Calculated properties

| Crystal | Space group | System | Functional | Remark | Result | measured |
|---|---|---|---|---|---|---|
| In$_3$PAs$_2$ | No. 119 | - | r2SCAN meta-GGA | - | calculated bandgap 0.4 eV | In3PAs2 (alloy, F-43m): band gap 0.7 eV (0 K, transmission edge and photoluminescence) |
| CsRb$_2$Ag$_3$BiSb | No. 160 | - | PET-MAD-S 1.6 (machine-learned potential) | - | V/N 36 Å^3/atom | - |
| TlHBr$_2$ | - | slab cut parallel to the (100) plane, ~7 Å thick, indexed on the ordered crystal's axes, outermost Br replaced by I | r2SCAN meta-GGA | - | electron affinity χ 3.0 eV | - |
| vanadium aluminium carbide MAX phase | No. 194 | cadmium incorporated on the aluminum sublattice, 1 in every 8 substituted | HSE06 hybrid DFT | - | mean density of states in a window of roughly ±0.4 eV centred on E$_F$ 0.422 states/eV per atom | - |
| FrZnAs | No. 187 | (11$\bar{2}$0)-oriented surface, 4.2 Å slab | DFT (PBEsol) | - | surface energy σ 0.3 J/m^2 | - |
| MgLaCuP$_2$ | No. 156 | - | MACE-MPA-0 (machine-learned potential) | - | bulk modulus 75 GPa | - |
| Nb$_2$VSe$_4$ | No. 12 | (010)-oriented surface, 8.6 Å slab | r2SCAN meta-GGA | not the ground state | magnetic moment 0.4 μB/atom | - |
| Nb$_6$CoRh | No. 200 | - | PET-OMat-S (machine-learned potential) | - | ΔH$_f$ -0.2 eV atom⁻¹ | - |
| Ag3AsS4 | Pmn21 | Bi substituting for As, 25% Bi | HSE06 hybrid DFT | - | calculated largest E$_g$ near the Fermi energy 1.026 eV; calculated energy gap between occupied and unoccupied states 1.026 eV | - |
| TiAuAl | No. 187 | - | PET-OMat-S (machine-learned potential) | - | V/N 17 Å^3/atom | - |
| Sr$_3$MnN$_3$ | No. 63 | zinc incorporated on the manganese sublattice, 1 in every 4 substituted | r2SCAN meta-GGA | - | substitution energy 1.8 eV | - |
| GaAlN2 | Pna21 | (010) surface, 9.4 Å film | LAK | - | electron affinity χ 3.1 eV | - |
| Na$_3$LaCl$_6$ | No. 148 | - | r2SCAN meta-GGA | - | unit-cell edge length a 7.005 Å; lattice parameter c 19.98 Å; ρ$_{calc}$ 2.467 g cm⁻³; mean nearest-neighbour (NN) spacing 2.752 Å; minimum interatomic distance 2.739 Å | - |
| Ta$_2$Fe$_3$Ga | No. 194 | - | SevenNet-l3i5 (machine-learned potential) | - | lowest optical phonon frequency at Γ (imaginary shown as negative) 42.79 1/cm | - |
| Nb4Mo | - | (110) film, about 10 Å thick ({310} on the underlying cubic axes), with Ta for the outermost Nb | DFT (PBEsol) | - | mean density of states in a window of roughly ±0.2 eV centred on E$_F$ 1.041 states/eV per atom | - |
| Ca$_2$Zn$_3$Ga$_4$Al | No. 115 | neutral zinc vacancy defect (8-fold site), 30-atom supercell, referenced to the pure elements | r2SCAN meta-GGA | - | E$_{form}$ 1.4 eV | - |
| PdPbF$_6$ | No. 166 | (11$\bar{2}$0)-oriented surface, 7.3 Å slab | PET-MAD-S 1.6 (machine-learned potential) | - | surface energy σ 0.2 J/m^2 | - |
| CaPtF6 | R-3 | Mg substituting for Ca, 1 in 4 | SevenNet-l3i5 (machine-learned potential) | - | substitution energy 1.7 eV | - |
| MgScAu4Al2 | R-3m | - | HISS | - | mean density of states in a window of roughly ±0.4 eV centred on E$_F$ 0.312 states/eV per atom | - |
| Mo$_3$GeSi$_5$ | No. 44 | (010)-oriented surface, 9.6 Å slab | WC | - | vacuum work function 4.9 eV | - |
| Mg2Rh3In | P4/mmm | (110) surface, 6.6 Å film | r2SCAN meta-GGA | - | vacuum work function 4.4 eV | - |
| Sr$_2$ZnNAs | No. 11 | (010)-oriented surface, 6.0 Å slab | r2SCAN meta-GGA | - | valence band maximum below the vacuum level 3.6 eV | - |
| AsSeS | No. 1 | - | HSE06+D3(BJ) | - | calculated largest E$_g$ near the Fermi energy 1.987 eV; calculated energy gap between occupied and unoccupied states 1.987 eV | - |
| ZrTaIr$_2$Si$_2$ | No. 11 | germanium incorporated on the silicon sublattice (9-fold site), 1 in every 8 substituted | HSE06 hybrid DFT | - | mean density of states in a window of roughly ±0.4 eV centred on E$_F$ 0.359 states/eV per atom | - |